Computed values

r2SCAN meta-GGA predicts that L12 YAl3 has a current spin polarization (I_maj − I_min)/(I_maj + I_min) of 0.00 %, a lowest intraband plasma frequency over all polarization directions of 5.98 eV, a largest principal plasma frequency of 5.98 eV, a ρ_0λ of 14.3 10⁻¹⁶ Ω m², a best-axis ρλ product of 14.3 10⁻¹⁶ Ω m² and a product of bulk resistivity and mean free path along the least favourable axis of 14.3 10⁻¹⁶ Ω m².

HSE06 hybrid DFT gives YZnAsS (#156) a calculated lowest direct bandgap of 2.74 eV, a calculated electronic band gap E_g with SOC included of 1.57 eV, a D_calc of 4.74 g/cm3 and a decomposition energy ΔE_d (compound minus competing phases) of 3 meV per atom.

r2SCAN meta-GGA gives Ni11Ge3Si3 (Pmn21) a V/N of 11.4 Å³/atom.

r2SCAN meta-GGA gives the (310) surface plane of Ti3SbN (#221) a specific surface energy of 1.43 J/m^2.

r2SCAN meta-GGA gives the (310) surface plane of Ti4NbOs (#12) a specific surface energy of 2.20 J/m^2.

HSE06 hybrid DFT gives Cs2GeCl4 (#62) a calculated band-gap energy of 4.69 eV.

r2SCAN meta-GGA predicts that cubic Sb2O3 has a shear elastic modulus of 14 GPa and an E of 33 GPa.

r2SCAN, without spin-orbit coupling, averaged at 300 K, over all directions gives Ca3PbCdS5 (#8) a mean hole effective mass m_h* of 0.37 m0.

r2SCAN meta-GGA predicts that Li3B3C20 (#223) has a D_calc of 2.99 g/cm3 and a cohesive energy (E_coh) of 6.56 eV per atom.

r2SCAN+rVV10 predicts that ZnAlSe2 (#164) has a D_calc of 4.36 g/cm3, a decomposition energy ΔE_d (compound minus competing phases) of 97 meV per atom and a cohesive energy (E_coh) of 3.46 eV per atom.

HSE06 hybrid DFT gives SrBON (#14) a V/N of 12.8 Å³/atom. In experiments on it, the volume is 12.76 Å³/atom (diffraction).

the study of adsorption in HSE06 (starting from r2SCAN's structures) predicts that the (001) surface plane of Ba8Pd8O23 (#2) has a H2O adsorption energy (HSE06) of -0.90 eV.

r2SCAN meta-GGA predicts that KNa2Cu2AgP2 (#164) has a V/N of 20.8 Å³/atom.

HSE06 hybrid DFT gives Cu2MgI4 (#121) a calculated lowest direct bandgap of 3.41 eV.

r2SCAN+U+rVV10 predicts that Sr3CuNb2O9 (#12) has a maximum local magnetic moment of 0.74 μB, a saturation magnetization of 0.00 T and an energetic preference for ferromagnetism over the lowest-lying alternative ordering of -2 meV per magnetic atom.

HSE06 hybrid DFT predicts that Ba2Cr2Ti4O13 (#12) has a ΔE_f of -3.04 eV per atom.